formula & symmetry & system & theory & result & lab value \\
\hline
ruthenarsenite (RuAs) & - & uniaxial strain ∥ [001]: -3% & AM05 & electronic density of states near the Fermi level (within about 0.2 eV) 0.947 states/eV per atom & - \\
monoclinic GeSi11 & C2, No. 5 & under +2.25% shear between [100] and [010] & DFT-PBEsol & hole effective mass mh* harmonically averaged over directions 0.203 m_0 & - \\
orthorhombic Ge3HfF10 & Pmmm, No. 47 & - & DFT-PBE & hole effective mass mh* harmonically averaged over directions 1.849 m_0 & - \\
wurtzite CdS & P63mc & - & PBE+D3 & minimum optical phonon frequency ω_min at the Γ point (imaginary modes negative) 37.95 cm⁻¹ & - \\
CdZnS2 & P3m1 & +0.75% uniaxial strain along [1-100] & WC & calculated bandgap energy 1.1 eV & - \\
Li4Fe4PAs3 & Amm2 & - & DFT-PBEsol & enthalpy of formation -0.5 eV/atom & - \\
trigonal ordered Sn0.375Si0.125Ge0.5 & P3m1, No. 156 & - & PET-MAD-S 1.6 (machine-learned potential) & enthalpy of formation 0.1 eV/atom & - \\
W3Mo5 & C2 & -1.2% biaxial strain in the (001) plane & PET-OMAD-S (machine-learned potential) & E_strain 5.767 meV atom⁻¹; average in-plane stress (σxx + σyy)/2 (tensile > 0) -4.955 GPa & - \\
rhombohedral Na3AuI4 & R-3m, No. 166 & - & r²SCAN+D3(BJ)-ATM & volume per atom 31 Å³ per atom & - \\
orthorhombic K2NaGaAs2 & Ibam, No. 72 & - & WC & calculated lowest direct bandgap 0.924 eV & - \\
rhombohedral ZnAuAlO4 & R3m, No. 160 & - & PBEsol+D3(BJ) & electronic density of states near the Fermi level (within about 0.2 eV) 0.309 states/eV per atom & - \\
Y6ScInN8 & C2/m & +2.4% uniaxial strain along [001] & DFT (LDA) & volume per atom 14 Å³ per atom & - \\
AgAl & P-6m2 & -1.6% biaxial strain in the (0001) plane & SCAN & electronic density of states near the Fermi level (within about 0.2 eV) 0.218 states/eV per atom; average band velocity magnitude at EF 10.25 10⁵ m/s; average in-plane stress (σxx + σyy)/2 (tensile > 0) -2.475 GPa & - \\
TiCo2Al & P4/mmm & - & DFT-PBEsol & electronic density of states near the Fermi level (within about 0.2 eV) 0.654 states/eV per atom; average band velocity magnitude at EF 2.854 10⁵ m/s; spin polarization P close to the Fermi level 18.98 %; maximum local spin moment 0.365 Bohr magnetons & TiCo2Al (Fm-3m): ordered moment = 0.35 μB (for Co) \\
CuGaSe2 & P4/mmm & - & PBE+D3(BJ) & electronic density of states near the Fermi level (within about 0.2 eV) 0.403 states/eV per atom; average band velocity magnitude at EF 7.571 10⁵ m/s & - \\
rock-salt SrSe & Fm-3m, No. 225 & uniaxial strain ∥ [001]: +1.2% & DFT-PBEsol & hole effective mass mh* harmonically averaged over directions 0.404 m_0; E_strain 1.252 meV atom⁻¹; applied uniaxial stress (σ > 0 for tension) 1.147 GPa & - \\
monoclinic CaGa4O7 & C2/c, No. 15 & - & PBE+D3 & electron band mass 0.35 m_0 & - \\
orthorhombic Mg2AsO5 & Pnnm, No. 58 & - & DFT-PBEsol & longest As bond length in the first coordination shell 1.713 Å & - \\
monoclinic AgCuSnSe3 & Cm, No. 8 & uniaxial strain ∥ [100]: +1.5% & DFT-PBEsol & volume per atom 25 Å³ per atom & - \\
monoclinic ZrW2MoN4 & P2/m, No. 10 & - & DFT-PBEsol & electronic density of states near the Fermi level (within about 0.2 eV) 0.408 states/eV per atom & - \\
rhombohedral RhNi & R-3m, No. 166 & fixed CoNi cell & DFT (LDA) & magnetic moment 0.0 μ_B/atom & - \\
hexagonal PbZnSe2 & P-6m2, No. 187 & - & r²SCAN+rVV10 & calculated lowest direct bandgap 0.550 eV & - \\
orthorhombic CO2 & Ima2, No. 46 & (010) plane strained biaxially by +2% & DFT-PBEsol & a 8.772 Å; unit-cell edge length b 6.235 Å; c lattice constant 4.117 Å; mass per unit volume 2.596 g/cm3; average nearest-neighbor distance ⟨dNN⟩ 1.395 Å; minimum first-shell coordination distance d_min of C 1.383 Å & unstrained CO2 (solid, Pa-3): density = 1530 kg/m³, or 1.53 g/cm³ (194 K) \\
trigonal ordered In0.5Al0.5N & P3m1, No. 156 & - & PET-MAD-S 1.6 (machine-learned potential) & volume per atom 13 Å³ per atom & - \\